SnScSbS4 (F222) by PBEsol (remark: doubtful: the gap is so narrow that the bands may be crossed or inverted) => computed energy gap 0.1 eV
Cd1 Cl2 (R-3m), 2D sheet, 5-layer slab by PBE0@PBE => computed energy gap 5.6 eV [measured: bulk Cd1 Cl2 (R-3m): band gap = 6.4 eV (single crystal, near-normal-incidence reflectance)]
C1 In2 S1 (P3m1), (11-20) surface, film 7.6 angstroms in thickness by HSE03 => computed energy gap 1.0 eV
F1 Lu1 O1 (R-3m) by LDA => computed energy gap 5.1 eV
Al1 Cu1 (P4/mmm), (101) surface, film 10.7 angstroms in thickness by PW91 => computed energy gap 0.0 eV [measured: bulk Al1 Cu1 (body-centered orthorhombic): band gap = 0 eV (metallic, no gap)]
Hg1 Te3 Zn2 (P3m1) by HSE06@PBE => computed energy gap 1.1 eV
Ca2 O4 Sn1 (Pbam) by HSE06@PBE => computed energy gap 4.5 eV [measured: band gap = 5.05 eV]
Co3NiAl4 (Im-3m) by LDA => computed energy gap 0.0 eV